Formula	Space group	Case	measured	Method	Remark	ω_max(Γ) [1/cm]
Pt2CoTi2Si4	#164	-	-	DFT-PBEsol	without LO-TO splitting	351
C6H4S4	P-1	at 1 GPa	-	rVV10	without LO-TO splitting	3151
Au3Ni4Co	#65	-	-	PET-OMat-S (machine-learned potential)	without LO-TO splitting	233
NiNb2	#69	-	-	DFT-PBEsol	without LO-TO splitting	237
Nb2Na2Se3Te	#156	-	-	DFT-PBEsol	without LO-TO splitting	307
BiBa5PO2	#8	-	-	SevenNet-0+D3(BJ) (machine-learned potential)	without LO-TO splitting	272
In4AuPd	#123	-	-	PET-OMat-S (machine-learned potential)	without LO-TO splitting	155
NiHgF6	R-3	-	-	WC	without LO-TO splitting	628
RhLa3S2	#139	-	-	DFT-HSE06	without LO-TO splitting	228
B2 NiMn	-	-	-	DFT-r2SCAN	without LO-TO splitting	257
Ni3Co2Fe3Mn2	#123	-	-	DFT-PBEsol	without LO-TO splitting	298
CuKC2	#123	-	CuKC2 (P42/mmc): highest zone-centre phonon 1959 cm⁻¹ (powder, Raman)	DFT-PBEsol	without LO-TO splitting	1962
Ga3Zn4CuY2	#115	-	-	DFT-HSE06	without LO-TO splitting	252
C6F4S4	#14	-	-	rVV10	without LO-TO splitting	1655
Li2Pt3Ti	#65	-	-	DFT-HSE06	without LO-TO splitting	466
ZnRb2Cl2Br2	#139	-	-	SevenNet-l3i5 (machine-learned potential)	without LO-TO splitting	160
SnAg2Te3	#36	-	-	PET-MAD-S 1.6 (machine-learned potential)	without LO-TO splitting	187
YCd2SrTe4	#10	-	-	DFT-PBEsol	without LO-TO splitting	162
PbPt8	#139	-	-	GFN1-xTB (tight binding)	without LO-TO splitting	129
Sn2Cd3Se2Te3	#12	-	-	PET-OMat-S (machine-learned potential)	without LO-TO splitting	157
LaCuGe	P-6m2	+1.5% biaxial strain in the (0001) plane	-	vdW-DF3-opt1	without LO-TO splitting	207
Zr2SOH2Br2	#6	-	-	MACE-MPA-0+D3(BJ) (machine-learned potential)	without LO-TO splitting	1335
TiTa2Mo	P4/mmm	-	-	EAM (force field)	without LO-TO splitting	242
Ni6InSb	P4/mmm	-	-	DFT-PBEsol	without LO-TO splitting	262
Al7Cu6Co	#10	-	-	DFT-PBEsol	without LO-TO splitting	351
InCuPd4	#216	-	-	MACE-MPA-0 (machine-learned potential)	without LO-TO splitting	300
Mo3Co5	#123	-	-	EAM (force field)	not the ground state; doubtful: it relaxed to a cell whose proportions differ from the given one's by over 8%; without LO-TO splitting	254
Ir9MoV2	#123	-	-	SevenNet-0 (machine-learned potential)	without LO-TO splitting	230
Sr2As2O2S3	C2/m	-	-	MACE-MPA-0 (machine-learned potential)	without LO-TO splitting	703
AlFe6Si	#123	-	-	PET-OMat-S (machine-learned potential)	without LO-TO splitting	350
C3H5N3O8	#36	4 GPa	-	MACE-MPA-0+D3(BJ) (machine-learned potential)	without LO-TO splitting	3196
Co2PdFe2Mn	#99	-	-	MACE-MPA-0 (machine-learned potential)	without LO-TO splitting	246